Simulation summary

formula, symmetry, system, method, volume [Å³/atom], experiment
InTa3Bi5 intermetallic, P6/mmm, -3% biaxial strain parallel to (10-10), CHGNet 0.3.0 (machine-learned potential), 28.0, -
nickel copper sulfide Ni2CuS6, C2/m, -, r2SCAN+rVV10, 16.0, -
silver cadmium aluminum selenide AgCd2AlSe4, P1, -, HSE06, 27.0, -
lithium oxide LiO3, Imm2, -, PBEsol, 9.3, volume = 9.78 Å³/atom (diffraction)
hafnium tantalum selenide Hf3TaSe8, R-3m, -, r2SCAN+D3(BJ), 24.7, -
Ba2Pd6SiAs, R-3m, -, PBEsol, 20.7, -
C10H6O2, P-1, at 0.5 GPa, rVV10, 9.4, -
manganese germanide MnGe, P6/mmm, -, PBEsol, 14.5, -
barium lutetium oxide Ba3Lu2O6, I4/mmm, -, PBEsol, 17.6, -
ScTe, P63/mmc, +1% biaxial strain in the (0001) plane, PBEsol, 24.6, "unstrained ScTe (P63/mmc): volume = 24.71 Å³/atom (293 K, diffraction)"
scandium carbide Sc4C3, I-43d, -0.8% biaxial strain parallel to (110), PBEsol, 12.8, -
barium iridium rhodium oxide BaIrRhO6, P-31m, -, r2SCAN, 15.0, -